First-principles data

According to r2SCAN, CePdGa6 (space group P4/mmm) (-3% biaxial strain in the (100) plane) has a unit-cell parameter c of 7.573 angstrom, a ρ_calc of 7.704 g/cm^3, a mean nearest-neighbor separation of 2.550 angstrom, a minimum first-shell coordination distance d_min of Pd of 2.511 angstrom, a maximum first-shell bond length around palladium of 2.584 angstrom and a strain component in the direction normal to (100) of 3.302 %. When unstrained CePdGa6 (P4/mmm) is measured, a = 4.35, c = 7.922 Å (single crystal, single-crystal X-ray diffraction). According to PBE, NbN (space group I4_1md, no. 109) (+2% biaxial strain in the (100) plane) has a unit-cell parameter c of 10.54 angstrom, a ρ_calc of 7.860 g/cm^3, a mean nearest-neighbor separation of 2.241 angstrom, a minimum first-shell coordination distance d_min of N of 2.240 angstrom, a maximum first-shell bond length around nitrogen of 2.318 angstrom and a strain component in the direction normal to (100) of -0.756 %. Experimentally, unstrained NbN (cubic, Fm-3m) has a density of 8360 kg/m³. According to rev-vdW-DF2, h-BN (+1.6% uniaxial strain along [11-20]) has a unit-cell parameter c of 6.553 angstrom, a ρ_calc of 2.277 g/cm^3, a mean nearest-neighbor separation of 1.449 angstrom, a minimum first-shell coordination distance d_min of B of 1.449 angstrom, a maximum first-shell bond length around boron of 1.463 angstrom and a mean strain normal to the load axis of -0.136 %. In the lab, unstrained BN (graphite-like, P63/mmc) shows a density of 2.25 g/cm³ (crystal specific gravity). In the lab, unstrained BN (hexagonal (h-BN), P63/mmc) shows a = 2.504, c = 6.666 Å. According to PBE, ordered Ta0.5Nb0.5C (space group P-6m2, no. 187) (+1% uniaxial strain along [11-20]) has a unit-cell parameter c of 4.433 angstrom, a ρ_calc of 9.373 g/cm^3, a mean nearest-neighbor separation of 2.139 angstrom, a minimum first-shell coordination distance d_min of Nb of 2.139 angstrom, a maximum first-shell bond length around niobium of 2.217 angstrom and a mean strain normal to the load axis of -0.529 %. According to PBEsol, NiCuAl2 (space group P4/mmm, no. 123) (+0.5% biaxial strain in the (100) plane) has a unit-cell parameter c of 5.916 angstrom, a ρ_calc of 5.947 g/cm^3, a mean nearest-neighbor separation of 2.500 angstrom, a minimum first-shell coordination distance d_min of Cu of 2.559 angstrom, a maximum first-shell bond length around copper of 2.958 angstrom and a strain component in the direction normal to (100) of -0.562 %. At the PBEsol level, La2FeAlO6 (space group R-3, no. 148) (+0.8% biaxial strain in the (0001) plane) (remark: doubtful: the cell may not be fully relaxed) shows a unit-cell parameter c of 13.10 angstrom, a ρ_calc of 6.860 g/cm^3, a mean nearest-neighbor separation of 2.008 angstrom, a minimum first-shell coordination distance d_min of Al of 1.890 angstrom, a maximum first-shell bond length around aluminum of 1.890 angstrom and a strain component in the direction normal to (0001) of 0.823 %. According to PBEsol, pre-perovskite PbTiO3 (space group I4/m, no. 87) (+2% biaxial strain in the (110) plane) has a unit-cell parameter c of 3.848 angstrom, a ρ_calc of 6.774 g/cm^3, a mean nearest-neighbor separation of 1.922 angstrom, a minimum first-shell coordination distance d_min of Pb of 2.230 angstrom, a maximum first-shell bond length around lead of 2.612 angstrom and a strain component in the direction normal to (110) of -1.310 %. In the lab, unstrained PbTiO3 (P4mm) shows a density of 7.96 g/cm³. In the lab, unstrained PbTiO3 (I4/m) shows a = 12.385, c = 3.82 Å (293 K, diffraction). At the PBEsol level, alpha-LiGaO2 (+1.2% uniaxial strain along [11-20]) shows a unit-cell parameter c of 14.41 angstrom, a ρ_calc of 5.061 g/cm^3, a mean nearest-neighbor separation of 2.027 angstrom, a minimum first-shell coordination distance d_min of O of 1.995 angstrom, a maximum first-shell bond length around oxygen of 2.154 angstrom and a mean strain normal to the load axis of -0.266 %. Measurements on unstrained LiGaO2 (R-3m) find a = 2.911, c = 14.466 Å (powder). Measurements on unstrained LiGaO2 (orthorhombic, class 2mm, Pna21) find a density of 4.19 g/cm³. According to PBE+D3(BJ), In2AlTe2S2 (space group P3m1, no. 156) (at 3 GPa) (remark: doubtful) has a unit-cell parameter c of 12.24 angstrom. According to PBE, HfN (space group P6_3/mmc, no. 194) (remark: doubtful) has a unit-cell parameter c of 5.677 angstrom. At the PBE level, TiCo2Al (space group P4/mmm, no. 123) (+3% biaxial strain in the (110) plane) shows a unit-cell parameter c of 3.018 angstrom and a mean nearest-neighbor separation of 2.557 angstrom. At the PBEsol level, BaPtBi (space group P-6m2) (at 2 GPa) (remark: doubtful) shows a unit-cell parameter c of 4.579 angstrom. At the PBE level, CaGaGeH (space group P3m1) (remark: doubtful) shows a unit-cell parameter c of 4.816 angstrom and a mean nearest-neighbor separation of 2.125 angstrom. Experimentally, it has a = 4.151, c = 4.8 Å (diffraction). At the PBEsol level, BaCaF4 (space group R-3m) (+0.75% biaxial strain in the (11-20) plane) shows a unit-cell parameter c of 20.11 angstrom, a ρ_calc of 4.258 g/cm^3, a mean nearest-neighbor separation of 2.410 angstrom, a minimum first-shell coordination distance d_min of Ba of 2.598 angstrom, a maximum first-shell bond length around barium of 2.674 angstrom and a strain component in the direction normal to (11-20) of -0.902 %. According to PBEsol, MgZnO2 (space group R-3m) (-1.6% uniaxial strain along [1-100]) has a unit-cell parameter c of 14.67 angstrom, a ρ_calc of 5.333 g/cm^3, a mean nearest-neighbor separation of 2.087 angstrom, a minimum first-shell coordination distance d_min of O of 2.080 angstrom, a maximum first-shell bond length around oxygen of 2.151 angstrom and a mean strain normal to the load axis of 0.449 %. At the PBEsol level, ordered Mg0.5Zn0.5GeO3 (space group R3, no. 146) (-0.8% uniaxial strain along [11-20]) shows a unit-cell parameter c of 13.86 angstrom, a ρ_calc of 5.572 g/cm^3, a mean nearest-neighbor separation of 1.905 angstrom, a minimum first-shell coordination distance d_min of Ge of 1.868 angstrom, a maximum first-shell bond length around germanium of 1.968 angstrom and a mean strain normal to the load axis of 0.233 %. At the PBEsol level, TaNbMoP3 (space group R3) (+0.8% biaxial strain in the (10-10) plane) shows a unit-cell parameter c of 9.874 angstrom, a ρ_calc of 8.434 g/cm^3, a mean nearest-neighbor separation of 2.494 angstrom, a minimum first-shell coordination distance d_min of Ta of 2.499 angstrom, a maximum first-shell bond length around tantalum of 2.513 angstrom and a strain component in the direction normal to (10-10) of -0.692 %. At the PBE level, Sr2CaTi2O7 (space group I4mm, no. 107) (+1.5% biaxial strain in the (100) plane) shows a unit-cell parameter c of 20.46 angstrom, a ρ_calc of 4.440 g/cm^3, a mean nearest-neighbor separation of 2.112 angstrom, a minimum first-shell coordination distance d_min of Ca of 2.429 angstrom, a maximum first-shell bond length around calcium of 2.790 angstrom and a strain component in the direction normal to (100) of -0.860 %. At the r2SCAN level, ThGeSe (space group I4/mmm, no. 139) (-2.4% uniaxial strain along [100]) shows a unit-cell parameter c of 17.77 angstrom, a ρ_calc of 8.855 g/cm^3, a mean nearest-neighbor separation of 2.961 angstrom, a minimum first-shell coordination distance d_min of Th of 3.018 angstrom, a maximum first-shell bond length around thorium of 3.182 angstrom and a mean strain normal to the load axis of 0.665 %. When unstrained ThGeSe (P4/nmm) is measured, the density is 8.91 g/cm³ (from X-ray cell). According to PBEsol, Zr3O (space group P6_322, no. 182) (+1% biaxial strain in the (10-10) plane) has a unit-cell parameter c of 5.210 angstrom, a ρ_calc of 6.829 g/cm^3, a mean nearest-neighbor separation of 2.251 angstrom, a minimum first-shell coordination distance d_min of Zr of 2.250 angstrom, a maximum first-shell bond length around zirconium of 2.274 angstrom and a strain component in the direction normal to (10-10) of -0.960 %. As measured, Zr3O (P6322) has a = 5.617, c = 5.185 Å (powder, doped, neutron diffraction). According to PBEsol, hexagonal-diamond Ge (space group P63/mmc) (+2.4% biaxial strain in the (10-10) plane) has a unit-cell parameter c of 6.755 angstrom, a ρ_calc of 5.085 g/cm^3, a mean nearest-neighbor separation of 2.464 angstrom, a minimum first-shell coordination distance d_min of Ge of 2.464 angstrom, a maximum first-shell bond length around germanium of 2.516 angstrom and a strain component in the direction normal to (10-10) of -0.969 %. Measurements on Ge (P63/mmc) find a = 3.986, c = 6.577 Å (nanostructure, synchrotron X-ray diffraction). Measurements on unstrained Ge (diamond, Fd-3m) find a density of 5.3267 g/cm³ (300 K). According to PBEsol, Cu2ZnHfS4 (space group I-4, no. 82) (+1% uniaxial strain along [110]) has a unit-cell parameter c of 10.75 angstrom, a ρ_calc of 5.373 g/cm^3, a mean nearest-neighbor separation of 2.304 angstrom, a minimum first-shell coordination distance d_min of Cu of 2.284 angstrom, a maximum first-shell bond length around copper of 2.286 angstrom and a mean strain normal to the load axis of -0.378 %. At the PBEsol level, CdCoO2 (space group R-3m, no. 166) (-1.2% biaxial strain in the (11-20) plane) shows a unit-cell parameter c of 15.91 angstrom, a ρ_calc of 7.757 g/cm^3, a mean nearest-neighbor separation of 2.139 angstrom, a minimum first-shell coordination distance d_min of O of 2.080 angstrom, a maximum first-shell bond length around oxygen of 2.334 angstrom and a strain component in the direction normal to (11-20) of 2.112 %. According to PBEsol, MnFePtNi5 (space group P4/mmm) (-1% biaxial strain in the (100) plane) has a unit-cell parameter c of 7.032 angstrom, a ρ_calc of 10.99 g/cm^3, a mean nearest-neighbor separation of 2.482 angstrom, a minimum first-shell coordination distance d_min of Mn of 2.469 angstrom, a maximum first-shell bond length around manganese of 2.538 angstrom and a strain component in the direction normal to (100) of 1.122 %.